PBEsol+DMFT predicts that Nb₄N₅ in No. 87 (under biaxial strain of -1.6% in the (001) plane) has a largest local d moment surviving at long times in the paramagnet of 0.000 μB, an instantaneous d-shell moment (maximum over sites) of 1.551 μB and a quasiparticle mass enhancement of 1.065. In the lab, unstrained ZnTe (P63mc) shows a volume of 27.59 Å³/atom (diffraction). r2SCAN predicts that wurtzite ZnTe in P63mc (+0.75% biaxial strain in the (10-10) plane) has an atomic volume of 28.9 Å^3/atom. rVV10 predicts that VS2 in P63mc has a magnetic moment of 0.18 μ_B/atom. Experiment gives CdIn2S4 (phase not stated) a Debye temperature of 308 K (70 K, calorimetric, effective value at the stated temperature). PET-OMAD-S (machine-learned potential) predicts that CdIn₂S₄ in No. 82 has an elastic stiffness coefficient c44 of 24.11 GPa, a Poisson's ratio ν_H in the Hill approximation of 0.262, a polycrystalline P-wave velocity of 3.427 km s⁻¹, an aggregate shear-wave velocity V_S of 1.946 km s⁻¹ and a Debye temperature from elastic constants of 219.4 K.